{"formula": "CuNi", "sg": "P-6m2, no. 187", "case": "at 5 GPa", "xc": "EAM (force field)", "volume per atom [Å3/atom]": 11}
{"formula": "NbTaAl6", "sg": "C2/m, no. 12", "xc": "DFT-PBEsol", "volume per atom [Å3/atom]": 16}
{"formula": "AlGa2N3", "sg": "I-4m2, no. 119", "xc": "DFT-PBEsol", "volume per atom [Å3/atom]": 11}
{"formula": "GeSi3O8", "sg": "Pmmm, no. 47", "case": "-1.5% uniaxial strain along [001]", "xc": "rigid-ion Morse (force field)", "volume per atom [Å3/atom]": 9}
{"formula": "AlVC2", "sg": "P3m1, no. 156", "case": "-1% biaxial strain in the (0001) plane", "xc": "PET-OMat-S (machine-learned potential)", "volume per atom [Å3/atom]": 11}
{"formula": "BaSrZr2O6", "sg": "P-6m2", "xc": "SevenNet-0 (machine-learned potential)", "volume per atom [Å3/atom]": 17}
{"formula": "In2GaAlN4", "sg": "P3m1, no. 156", "case": "+1% biaxial strain in the (0001) plane", "xc": "PET-MAD-S 1.6 (machine-learned potential)", "volume per atom [Å3/atom]": 13}
{"formula": "Co5Pd", "sg": "P-3m1, no. 164", "xc": "EAM (force field)", "volume per atom [Å3/atom]": 12}
{"formula": "olivine lithium manganese phosphate", "xc": "DFT-PBE", "volume per atom [Å3/atom]": 11, "expt.": "volume = 10.81 Å³/atom (diffraction)"}
{"formula": "Ba2TiSnO6", "sg": "P4/mmm, no. 123", "case": "-2% biaxial strain in the (110) plane", "xc": "rigid-ion Morse (force field)", "volume per atom [Å3/atom]": 13}
{"formula": "IrPt2NiSi4", "sg": "Pm, no. 6", "case": "+1% biaxial strain in the (010) plane", "xc": "SevenNet-0 (machine-learned potential)", "volume per atom [Å3/atom]": 14}
{"formula": "kochkarite (PbBi4Te7)", "sg": "P-3m1, no. 164", "case": "+0.75% biaxial strain in the (0001) plane", "xc": "PBE+D3(BJ)", "volume per atom [Å3/atom]": 34}
{"formula": "Al3PAs2", "sg": "P3m1", "xc": "PBE+D3(BJ)", "volume per atom [Å3/atom]": 22}
{"formula": "MgTiO3 (magnesium titanate)", "sg": "P4mm, no. 99", "xc": "SevenNet-0 (machine-learned potential)", "volume per atom [Å3/atom]": 13, "expt.": "MgTiO3 (R-3): volume = 10.26 Å³/atom (diffraction)"}
{"formula": "In3PAsSb", "sg": "Cm", "xc": "PET-OMat-S+D3(BJ) (machine-learned potential)", "volume per atom [Å3/atom]": 30}
{"formula": "rutile MoO2", "sg": "P42/mnm", "case": "+2.4% uniaxial strain along [001]", "xc": "CHGNet 0.3.0 (machine-learned potential)", "volume per atom [Å3/atom]": 12, "expt.": "unstrained MoO2 (P42/mnm): volume = 11.02 Å³/atom (diffraction)"}
{"formula": "In6AlN5As2", "sg": "R3m", "xc": "PET-OMat-S (machine-learned potential)", "volume per atom [Å3/atom]": 18}
{"formula": "Cr3GaO", "sg": "Pm-3m, no. 221", "case": "at 10 GPa", "xc": "SevenNet-l3i5 (machine-learned potential)", "volume per atom [Å3/atom]": 10}
{"formula": "T2-Mo5B2Si", "xc": "SevenNet-l3i5 (machine-learned potential)", "volume per atom [Å3/atom]": 13, "expt.": "volume = 12.47 Å³/atom (diffraction)"}
{"formula": "ScAlN2", "sg": "P3m1, no. 156", "xc": "DFT-PBEsol", "volume per atom [Å3/atom]": 12}
{"formula": "face-centered cubic nickel", "case": "spins alternating (111) planes", "xc": "DFT-PBEsol", "volume per atom [Å3/atom]": 10, "expt.": "Ni (Fm-3m): volume = 10.94 Å³/atom (293 K, diffraction)"}
{"formula": "MgZnO2", "sg": "P4/mmm, no. 123", "xc": "rigid-ion Morse (force field)", "volume per atom [Å3/atom]": 9}
{"formula": "zinc-blende silicon carbide", "case": "-2% biaxial strain in the (111) plane", "xc": "DFT-r2SCAN", "volume per atom [Å3/atom]": 10, "expt.": "unstrained SiC (F-43m): volume = 10.35 Å³/atom (diffraction)"}
{"formula": "AuAg3In", "sg": "R3m, no. 160", "case": "+3% biaxial strain in the (0001) plane", "xc": "PET-OMAD-S (machine-learned potential)", "volume per atom [Å3/atom]": 18}
{"formula": "InH2F", "sg": "P4/mmm", "xc": "DFT-PBEsol", "volume per atom [Å3/atom]": 15}
{"formula": "ZrTiSi4", "sg": "C2/m, no. 12", "case": "+1% biaxial strain in the (010) plane", "xc": "PET-MAD-S 1.6 (machine-learned potential)", "volume per atom [Å3/atom]": 16}
{"formula": "AlTaO4 (aluminum tantalate)", "sg": "P-4m2, no. 115", "xc": "DFT-PBEsol", "volume per atom [Å3/atom]": 10, "expt.": "AlTaO4 (C2/m): volume = 11.73 Å³/atom (diffraction)"}
{"formula": "MgZnSn2O6", "sg": "R3, no. 146", "case": "+1% biaxial strain in the (0001) plane", "xc": "DFT-PBE", "volume per atom [Å3/atom]": 12}
{"formula": "Ba3CoPtO6", "sg": "C2/c, no. 15", "xc": "PBE+U", "volume per atom [Å3/atom]": 16}
{"formula": "AlBN2", "sg": "P-6m2", "xc": "PBE+D4", "volume per atom [Å3/atom]": 12}
{"formula": "Ge5Si2C", "sg": "P3m1", "xc": "GFN1-xTB (tight binding)", "volume per atom [Å3/atom]": 21}
{"formula": "Sc2GeSiO7", "sg": "Cm, no. 8", "case": "+0.8% biaxial strain in the (001) plane", "xc": "rigid-ion Morse (force field)", "volume per atom [Å3/atom]": 12}